Simulation summary

Formula; Symmetry; Functional; Volume [Å³ per atom]; experiment
orthorhombic CuPd3O4; Cmmm, #65; r2SCAN+U; 12.1; -
CaAlZr6N8; P3m1; PBEsol; 12.0; -
tetragonal Li2CdGeS4; I-42m, #121; r2SCAN; 21.1; Li2CdGeS4 (Pmn21): volume 21.10 Å³/atom (296 K, diffraction)
rhombohedral MgCo2MnO6; R3, #146; r2SCAN+U; 9.1; -